- ordered Sc0.25In0.25Al0.5N (P-4m2, #115): DFT (LDA) V/N 12.2 Å3/atom
- I3BrCl4 (Pm): MVS directionally averaged hole effective mass (harmonic mean) 1.685 m₀
- HfZrSnS6 (R3), at 0.5 GPa: DSH theoretical energy gap 1.47 eV
- In6PSb5 (C222, #21), at 1 GPa: DFT-r2SCAN lowest Γ-point phonon frequency excluding acoustic modes (imaginary reported as negative) 38.71 1/cm
- intermetallic HfZrGa (P4/nmm, #129): DFT-r2SCAN (remark: without LO-TO splitting) highest-frequency Γ mode without LO–TO splitting 201 1/cm
- TiNbAlC (titanium niobium aluminum carbide) (P63mc, #186): SCAN+rVV10 V/N 14.0 Å3/atom
- Mn2OSe (I-42d, #122): PET-OMat-S (machine-learned potential) (remark: not the ground state) G_VRH 14.92 GPa, Hill Young's modulus EH 41.82 GPa, elastic constant C11 87.09 GPa, elastic constant C12 65.91 GPa, elastic constant C13 67.41 GPa, elastic constant C33 70.43 GPa
- CsKPdCl4 (cesium potassium palladium chloride) (Pmmm, #47), +3% biaxial strain in the (001) plane, other dimensions held: LAK theoretical direct band gap 2.048 eV
- thortveitite-type scandium digermanate, -0.75% biaxial strain in the (100) plane: DSH+SOC theoretical energy gap 8.02 eV
- intermetallic VAu (Pmma, #51), on the lattice of VPt: WC density of electronic states g(E) within roughly 0.2 eV on either side of the Fermi level 1.001 states/eV per atom, Fermi velocity averaged over the Fermi surface 2.764 10⁵ m/s
- K2YCoO4 (Pm): r2SCAN+rVV10 (remark: doubtful: the gap is so narrow that the bands may be inverted) directionally averaged hole effective mass (harmonic mean) 5.061 m₀
- ordered Mg0.2Hg0.8Se0.8Te0.2 (I-4m2, #119): vdW-DF2 (remark: without LO-TO splitting) highest-frequency Γ mode without LO–TO splitting 246 1/cm
- YZnNS (R-3m, #166): HSE06+D3(BJ) (remark: without LO-TO splitting) highest-frequency Γ mode without LO–TO splitting 497 1/cm
- Be6S5O (P31m, #157), -0.8% biaxial strain in the (0001) plane: r2SCAN+D3(BJ) static relative permittivity 7.5
- Ba4H4IBr3 (I4mm, #107): DD-r2SCANH theoretical direct band gap 5.117 eV
- Ta2NbSi (Ama2), +1% biaxial strain in the (010) plane: HSE03+SOC theoretical energy gap 0.00 eV
- PbAl2SnO6 (lead aluminum tin oxide) (Amm2, #38): DFT-r2SCAN (remark: doubtful) directionally averaged hole effective mass (harmonic mean) 1.269 m₀
- R-Nb2O5 (C2/m), +1.8% shear strain between [010] and [001]: DFT-PBEsol lowest Γ-point phonon frequency excluding acoustic modes (imaginary reported as negative) 118.7 1/cm, mean clamped-ion dielectric constant 5.249, static refractive index n(0) averaged over directions 2.291 [expt.: unstrained Nb2O5 (B, C2/c): refractive index = 2.64 (at 632.8 nm)]
- Co4AlIn2Ge (cobalt aluminum indium germanide) (Pmmm, #47), +4.5% biaxial strain in the (001) plane, other dimensions held: DFT-r2SCAN mean NN distance 2.586 Å, minimum distance from Co to its nearest neighbors 2.501 Å, maximum distance from Co to its first-shell neighbors 3.176 Å
- ordered In0.25Ga0.75As (Pm, #6): DFT-HSE06 theoretical energy gap 0.76 eV [expt.: In0.25Ga0.75As (alloy, F-43m): band gap = 1.18 eV (film, strained on GaAs, optical measurement)]
- SnGeTiO6 (P312), on the lattice of SnGeSiO6: GW (G0W0@PBEsol) theoretical direct band gap 5.270 eV
- intermetallic Nb2Cr (I4/mcm, #140): DFT-r2SCAN density ρ 8.010 g/cc, mean NN distance 2.621 Å, a 6.193 Å, unit cell dimension c 5.142 Å, Cr-site bond length averaged over the 10 nearest neighbours 2.632 Å
- Pb3Sb2S4Te2 (R-3m, #166): r2SCAN+rVV10 directionally averaged hole effective mass (harmonic mean) 0.132 m₀
- BaCuAgO2 (barium copper silver oxide) (C2/c, #15): r2SCAN+rVV10 directionally averaged hole effective mass (harmonic mean) 0.889 m₀, formation energy referenced to the I41/amd phases of BaCu2O2 and BaAg2O2 -11.80 meV/atom
- MgCd2Hg2Te5 (Imm2): DFT (LDA) heat of formation -0.37 eV atom⁻¹
- TiMo2Si2C5 (R3m, #160): DFT-r2SCAN lowest Γ-point phonon frequency excluding acoustic modes (imaginary reported as negative) 59.96 1/cm
- ZrAuF6 (zirconium gold fluoride) (P-1, #2): MS-B86bl density of electronic states g(E) within roughly 0.2 eV on either side of the Fermi level 0.546 states/eV per atom
- Rb2PoI6 (I4/m, #87): DFT-PBEsol (remark: without LO-TO splitting) highest-frequency Γ mode without LO–TO splitting 139 1/cm
- MgGa2Se2Te2 (C2): DFT-r2SCAN (remark: doubtful) electron effective mass 0.22 m₀
- intermetallic TiPt6Pd (P4/mmm, #123), at 5 GPa: PET-OMAD-S (machine-learned potential) V/N 14.5 Å3/atom
- Ca2AuN (calcium gold nitride) (R-3m, #166): DFT-PBEsol V/N 19.6 Å3/atom [expt.: Ca2AuN (Cmcm): volume = 19.89 Å³/atom (diffraction)]
- intermetallic Ba2AlAu (P3m1, #156): DFT-PBEsol Debye temperature from elastic constants 74.91 K